First-principles data

mBEEF gives neutral Fe on the Co site (Fe_Co) (8-fold site) in Fe-Co-Al compound FeCoAl (P3m1) (vs. pure elements, 36 atoms/cell) (remark: doubtful: it includes the strain energy of another functional's geometry) a formation energy E_f of 0.28 eV. r2SCAN meta-GGA gives the Ir-Ni compound IrNi5 (C2/m) (remark: doubtful) a V/N of 11.3 Å³/atom. r2SCAN meta-GGA predicts that a (11-20) slab of rubidium potassium rhodium chloride (Rb2KRhCl6) (P-3m1) (10.5 Å slab) has a surface energy per unit area of 0.16 J/m2. HSE06 hybrid DFT predicts that a (010) slab of Ti-Pt compound Ti2Pt3 (Cmcm) (9.5 Å slab) has a calculated energy band gap of 0.00 eV. GGA-PBEsol predicts that a neutral Ga monovacancy (V_Ga) (site 3 of 3) in Ga3AlN3P (Pm) (32-site supercell) (remark: doubtful: the moment doesn't fit the electron count, so bands are partly filled on this k-mesh) has a cell spin magnetic moment of 0.778 Bohr magnetons and a largest single-site spin moment (m_max) of 0.211 Bohr magnetons. rev-vdW-DF2 predicts that a (100) slab of Y-Pd-Sn compound YPd2Sn2 (P4/nmm) (6.6 Å slab) has a density of states N(E) averaged over approximately E_F ± 0.2 eV of 0.664 states/eV per atom. r²SCAN+SOC predicts that neutral Ga on the Zn site (Ga_Zn) in Ca-La-Zn-Ga compound Ca2LaZn2Ga2 (R-3m) (28-site supercell) has a density of states N(E) averaged over approximately E_F ± 0.4 eV of 0.486 states/eV per atom. MVS gives a (100) slab of francium rubidium hydride (FrRb4H5) (Immm) (8.5 Å slab) an ionisation energy of 3.35 eV. r²SCAN+SOC predicts that a (110) slab of Rh-Bi compound RhBi4 (P4/nbm) (13.3 Å slab) (remark: doubtful) has a density of states N(E) averaged over approximately E_F ± 0.2 eV of 0.518 states/eV per atom. GGA-PBEsol predicts that ordered Cd0.5Hg0.5S (Fdd2) has a V/N of 25.2 Å³/atom. AM05 predicts that substitutional Sb on the Co site (Sb_Co) in V-Co compound V3Co (Pm-3n) (1 in every 8 substituted) has a density of states N(E) averaged over approximately E_F ± 0.4 eV of 1.153 states/eV per atom. HSE06 hybrid DFT gives magnesium gold bismuth telluride (MgAuBiTe3) (P21/m) a density of states N(E) averaged over approximately E_F ± 0.4 eV of 0.184 states/eV per atom. GGA-PBEsol gives a (11-20) slab of NbTi2SiC4 (P3m1) (4.9 Å slab) a work function of 3.91 eV. GGA-PBEsol predicts that hafnium aluminum nitride (Hf2AlN) (R-3m) has a formation energy from the elements of -1.10 eV/atom. r2SCAN meta-GGA gives neutral Co on the Nb site (Co_Nb) in Nb-Mo-Co compound NbMoCo4 (R-3m) (vs. pure elements, 36 atoms/cell) (remark: doubtful) a formation energy E_f of 0.54 eV. TASK predicts that a (10-10) slab of calcium nitride (Ca3N2) (R-3c) (5.3 Å slab) has a calculated smallest direct gap of 0.977 eV. Measurements on bulk Ca3N2 (α, anti-bixbyite, Ia-3) find a band gap of 1.55 eV. r²SCAN-L gives the Cr-Pd compound CrPd3 (Pm-3m) a magnetization M of 0.74 μB/atom. r2SCAN meta-GGA gives substitutional Pd on the Cu site (Pd_Cu) in Ta-Rh-Cu compound TaRhCu4 (F-43m) (25% Pd doping) a density of states N(E) averaged over approximately E_F ± 0.4 eV of 0.530 states/eV per atom. GGA-PBEsol gives a (001) film of scandium selenide (Sc3Se) (with a thickness of about 8 Å) a lattice constant a of 3.566 Å, a cell parameter along the b axis of 10.88 Å, an average nearest-neighbor distance of 2.729 Å and a geometric thickness (center to center of the outermost atoms) of 7.437 Å. GGA-PBEsol gives K at the Rb position in vacancy-ordered double perovskite PdRb2I6 (1 in 8) a calculated occupied-unoccupied gap of 0.000 eV. HSE06 hybrid DFT gives a (110) slab of zinc-blende LiCl (3.8 Å slab) a calculated smallest direct gap of 7.343 eV. In experiments on bulk LiCl (Fm-3m), the band gap is 9.4 eV. r2SCAN meta-GGA predicts that substitutional O on the F site (O_F) (next to 1 Co) in bismuth cobalt fluoride (BiCo2F9) (P321) (1 in every 27 substituted) (remark: not the ground state) has a mean distance between the dopant and the closest atom of 1.605 Å. GGA-PBEsol gives a (100) slab of NaBaAgSnSe4 (I-4) (7.4 Å slab) a calculated smallest direct gap of 1.644 eV. optB88-vdW gives the Mg-Pd-Ag compound Mg4PdAg2 (R-3m) a density of states N(E) averaged over approximately E_F ± 0.4 eV of 0.315 states/eV per atom. r²SCAN+rVV10 predicts that calcium tin selenide (CaSn2Se3) (C2/m) has a formation energy from the elements of -1.05 eV/atom. HSE06 hybrid DFT predicts that ZnSnAsSb (Cc) has a V/N of 28.5 Å³/atom. GGA-PBEsol predicts that substitutional Ga on the Ge site (Ga_Ge) (8-fold site) in lanthanum scandium rhodium germanide (La2ScRh4Ge3) (C222) (1 in every 9 substituted) has a substitutional energy of 0.35 eV. r2SCAN meta-GGA gives substitutional Cl on the F site (Cl_F) in ReO3-type ScF3 (1 in every 24 substituted) a substitutional energy of 2.87 eV. GGA-PBEsol gives a (11-20) slab of Mn-Fe-Co-Ni compound MnFeCoNi (P3m1) (6.1 Å slab) (remark: doubtful: the cells may differ in a second way, such as a distortion that only some of them made, so their differences needn't come from the stated change) a surface energy per unit area of 3.13 J/m2. GGA-PBEsol gives a (11-20) slab of In2Al3P4Sb (R3m) (6.1 Å slab) a CBM depth below vacuum of 4.95 eV. DFT-LDA gives substitutional Ga on the Co site (Ga_Co) in a sheet of cobalt platinum selenide (CoPtSe4) (1 in every 6 substituted) a work function of 5.71 eV. SCAN+rVV10 gives a neutral Te vacancy in a sheet of TeAsCl (36-atom cell) (remark: doubtful) a CBM depth below vacuum of 4.97 eV.